compound; space group; system; theory; remark; result; expt.
titanium tantalum niobium nitride (TiTaNbN₃); Imm2, no. 44; +1.2% shear strain between [010] and [100]; PBE; -; calculated band gap 0.00 eV; -
SnGeN₂; Ima2, no. 46; -2.25% biaxial strain in the (001) plane; PBEsol; -; "directional harmonic mean hole mass ⟨1/mh*⟩⁻¹ 0.565 m_e; ΔE vs. the undeformed cell 11.45 meV per atom; mean in-plane normal stress in the tension-positive convention -5.959 GPa"; -
hafnium zirconium oxide (HfZrO₄); Pc, no. 7; at 4 GPa; PBEsol; -; "unit-cell parameter a 5.051 Å; b-axis length 5.185 Å; cell length c 5.191 Å; volumetric mass density 8.255 g cm⁻³; avg. NN distance rNN 2.064 Å"; -
scandium gallium indium nitride (Sc₂GaIn₃N₆); Cm, no. 8; -; optB88-vdW; -; E_form -0.64 eV per atom; -
3R-InSe; -; -; r2SCAN+D4; -; mean atomic volume 29.8 A^3/atom; -
MgCdSSe; Pmm2, no. 25; -; r2SCAN; -; mean atomic volume 25.7 A^3/atom; -
tantalum hafnium niobium germanide (TaHf₂NbGe₄); Pmmm, no. 47; -; PET-OMat-S (machine-learned potential); -; lowest optical-branch frequency at the BZ center (negative for an imaginary mode) -32.62 cm^-1; -
lithium fluoride (LiF); F4̄3m, no. 216; -; HSE06; -; calculated Eg^dir 10.32 eV; LiF (rock salt, Fm-3m): band gap = 13.7 eV (mostly low-temperature values)
InGaPSb; P3m1, no. 156; -1% biaxial strain in the (0001) plane; PBE; -; "near-Fermi-level density of states (DOS, window half-width ≈ 0.2 eV) 0.165 states/eV per atom; mean Fermi velocity ⟨vF⟩ 3.291 10⁵ m/s; ΔE vs. the undeformed cell 1.731 meV per atom; mean in-plane normal stress in the tension-positive convention -0.977 GPa"; -
InAl₇P₅As₃; Cm, no. 8; -; GFN1-xTB (tight binding); -; mean atomic volume 22.0 A^3/atom; -
W₄Se₇S; -; isolated sheet; PBEsol; -; E_form -0.62 eV per atom; -
rutile-type SiO₂; -; -; rigid-ion Morse (force field); -; "G_VRH 144.5 GPa; Young's modulus (Voigt–Reuss–Hill average) 373.0 GPa; single-crystal elastic constant C11 458.1 GPa; single-crystal elastic constant C12 127.2 GPa; single-crystal elastic constant C13 247.6 GPa; single-crystal elastic constant C33 601.7 GPa"; shear modulus = 228 GPa (Brillouin scattering), Young's modulus = 536.2 GPa (stishovite), C11 = 453 GPa (stishovite (rutile structure), 298 K), C12 = 211 GPa (stishovite (rutile structure), 298 K), C13 = 203 GPa (stishovite (rutile structure), 298 K), C33 = 776 GPa (stishovite (rutile structure), 298 K)
niobium aluminum carbide (Nb₅Al₂C₃); R3̄m, no. 166; +2.25% biaxial strain in the (0001) plane; PBEsol; doubtful; ΔE vs. the undeformed cell 15.48 meV per atom; -
intermetallic Y₅Ni₂Bi; I4/mcm, no. 140; -2.4% biaxial strain in the (001) plane; PBEsol; -; calculated band gap 0.00 eV; -
cesium palladium cobalt fluoride (CsPdCoF₅); Imma, no. 74; -; r2SCAN; -; magnetization M 0.00 μB per atom; -
calcium strontium tin oxide (CaSrSn₂O₆); P4/mmm, no. 123; at 4 GPa; RPBE; doubtful; directional harmonic mean hole mass ⟨1/mh*⟩⁻¹ 1.035 m_e; -
In₄Sb₃P; P4̄3m, no. 215; +1.5% uniaxial strain along [110], other dimensions held; LDA; without LO-TO splitting; highest phonon wavenumber at q = 0 (without LO–TO splitting) 278 cm^-1; -
titanium iridium nickel silicide (Ti₂IrNiSi₂); P2₁/m, no. 11; -0.75% uniaxial strain along [001]; PET-OMat-S (machine-learned potential); -; "ΔE vs. the undeformed cell 0.568 meV per atom; uniaxial stress σ (positive in tension) -1.692 GPa"; -
Mo₄S₃Se₅; P3m1, no. 156; +1.6% biaxial strain in the (0001) plane; GFN1-xTB (tight binding); doubtful: it relaxed to a cell whose proportions differ from the given one's by over 8%; mean atomic volume 19.9 A^3/atom; -
V2S5; Pbam; at 10 GPa; PBEsol; -; "unit-cell parameter a 7.116 Å; b-axis length 8.408 Å; cell length c 3.793 Å; volumetric mass density 3.837 g cm⁻³; avg. NN distance rNN 2.187 Å; S-site bond distance averaged over the first neighbor shell 2.197 Å"; V2S5 (phase not stated) at ambient pressure: density = 3 g/cm³ (specific gravity)
titanium carbide (Ti₈C₅); R3̄m, no. 166; at 4 GPa; PBE; -; volumetric strain -2.243 %; -
WSTe; R3m, no. 160; -; GW (G0W0@PBE); -; calculated Eg^dir 2.043 eV; -
silver gallium vanadium telluride (Ag₂GaVTe₄); I4̄, no. 82; -; BLYP; -; magnetization M 0.25 μB per atom; -
InAlO3; R32; -; revPBE+D3(BJ); -; mean atomic volume 10.7 A^3/atom; -